Formula, Space group, measured, Method, Result
Zr₂Al, I4/mcm, -, r2SCAN, E_f -0.36 eV/atom
Pb₄OSe₃, Pmmn, -, r2SCAN+rVV10, net magnetization 0.00 μB/atom
ScOs₂, P6₃/mmc, -, r2SCAN, net magnetization 0.00 μB/atom
LiBeN, P4/nmm, -, "r2SCAN, of the electrons alone, at long wavelengths", refractive index 2.032; Δn 0.116
AuPO₃, C222₁, -, "PBEsol, on the structure from vdW-DF3-opt2", electronic part of the relative permittivity from the PBEsol functional 3.49
Au₉Cd₂, P1̄, -, r2SCAN, integrated solar absorptance A_sol of an optically flat surface 17 %; −ε′/ε″ (633 nm) 5.90; reflectivity R(λ = 633 nm) 92 %; visible light transmittance of a film 10 nm thick 60 %; ΔR between polarizations at 633 nm 1 points; second-highest principal plasma energy divided by the highest 0.96
KRhTe2, R-3m, -, r2SCAN+rVV10, volume 27.6 Å³/atom
BaSrSi₄, I4̄m2, -, r2SCAN, width of the hyperbolic energy window 0.00 eV; C*ab 12; lightness index L* 70; CIE a* 9; CIELAB b* 7; smallest principal value of ħω_p 2.59 eV
TcAlSi, P4/nmm, -, r2SCAN+rVV10, electron band mass 0.62 m₀
CoCuBe2, I4/mmm, -, PBEsol, net magnetization 0.00 μB/atom
CaCl₂, P4₂/mnm, CaCl2 (Pnnm): volume 28.09 Å³/atom (diffraction), r2SCAN+rVV10, volume 28.0 Å³/atom
RbCa₂InCl₆, P2₁/m, -, HSE06+D3, volume 27.7 Å³/atom